Calculated properties

cubic Li8OTe3 (space group #221) by HSE06@PBE -> calculated band gap 2.23 eV
trigonal C5Si4Sn (space group #156), +1.5% biaxial strain in the (0001) plane, other dimensions held by GGA-PBEsol -> calculated band gap 0.89 eV
elpasolite Cs2NaYBr6 (space group Fm-3m) by HSE03 -> calculated band gap 5.25 eV
tetragonal InO6Sn2Ta (space group #123), on the lattice of Pb2InTaO6 by HSE06@PBE -> calculated band gap 2.74 eV
hexagonal NSc (space group #186), on the lattice of GaN by HSE06 hybrid DFT -> calculated band gap 4.15 eV; vs expt.: unstrained NSc (rock salt, Fm-3m): band gap = 1.2 eV (ARPES)
BaMnSb2 (space group I4/mmm), +0.75% uniaxial strain along [110] by GGA-PBE -> calculated band gap 0.00 eV
monoclinic PtS2Se2Ti (space group #10) by r2SCAN meta-GGA -> calculated band gap 0.29 eV
orthorhombic AlBSb2 (space group #51), at 6 GPa by rev-vdW-DF2 -> calculated band gap 0.00 eV
wurtzite GaSb by PBE0 -> calculated band gap 1.33 eV; vs expt.: GaSb (P63mc): band gap = 0.84 eV (nanostructure, monochromated valence EELS onset)
tetragonal NbO6Sr2Ti (space group #123), +4.5% biaxial strain in the (100) plane, other dimensions held by DFT-LDA -> calculated band gap 0.00 eV
PbGeMo2Te6 (space group R3), +3% biaxial strain in the (0001) plane by HSE06 hybrid DFT -> calculated band gap 0.00 eV
trigonal AlCu2InO4 (space group #164), -0.8% biaxial strain in the (0001) plane by HSE03 -> calculated band gap 1.79 eV